Computed values

Crystal  Space group  Case  Functional  Result  expt.
Cu3PSb  P-6m2  at 5 GPa  revPBE+D3(BJ)  average volume per atom 17.1 Å3/atom  -
GeHfO₈Zr₂  I4̄  -1% biaxial strain in the (001) plane  DFT (PBEsol)  a 4.942 angstrom; lattice parameter c 10.48 angstrom; D_calc 7.282 g/cm³; average distance from each atom to its closest neighbor 1.934 angstrom; shortest Zr–neighbor distance in the first coordination shell 2.027 angstrom; longest Zr–X distance (X = first-shell neighbor) 2.206 angstrom  -
ordered W₀.₅Mo₀.₅S₂  P6̄m2  +3% biaxial strain in the (0001) plane, other dimensions held  GW (G0W0 from PBE)  computed bandgap energy 0.95 eV  unstrained W0.5Mo0.5S2 (alloy, P63/mmc): band gap = 1.4 eV (photoluminescence at ambient conditions)
RbGaF4  I-4m2  -  DFT (PBEsol)  computed bandgap energy 5.19 eV  -
CdBeSSe  Pmm2  -  DFT (PBEsol)  lowest optical phonon frequency at Γ (imaginary shown as negative) 82.96 cm^-1; relative permittivity εr (electronic contribution, averaged over directions) 6.516; zero-frequency electronic refractive index (directional average) 2.553  -
BaAu4Bi2  R-3m  -  LDA (VWN)  computed bandgap energy 0.00 eV  -
MoSeTe  -  sheet, -3% uniaxial strain along a shortest lattice vector  PET-OMAD-S (machine-learned potential)  elastic strain energy 9.269 meV per atom; σ2D (uniaxial, tensile positive) -3.035 N/m  -
AsCa₂  I4/mmm  -  PET-MAD-S 1.6 (machine-learned potential)  isotropic shear modulus μ (Hill approximation) 33.12 GPa; Young's modulus (Voigt–Reuss–Hill average) 79.68 GPa; elastic stiffness coefficient c11 83.11 GPa; elastic stiffness coefficient c12 16.80 GPa; elastic stiffness coefficient c13 22.07 GPa; elastic stiffness coefficient c33 121.9 GPa  -
AlFe₂Mo  I4/mmm  -3% biaxial strain in the (001) plane  DFT (PBE)  net magnetization 0.00 μB/atom  -
AlB₂P₃  P3m1  -  DFT (PBE)  DOS within ~0.4 eV of EF 0.168 states/eV per atom  -
Ga3P2As  Imm2  on the lattice of In3P2As  PBEsol+D3  computed bandgap energy 0.00 eV  -
In₃NPSb  Imm2  -  DFT (PBE)  D_calc 5.585 g/cm³; average distance from each atom to its closest neighbor 2.465 angstrom; a 4.039 angstrom; b 4.197 angstrom; lattice parameter c 17.93 angstrom; mean first-shell distance at the In site 2.487 angstrom  -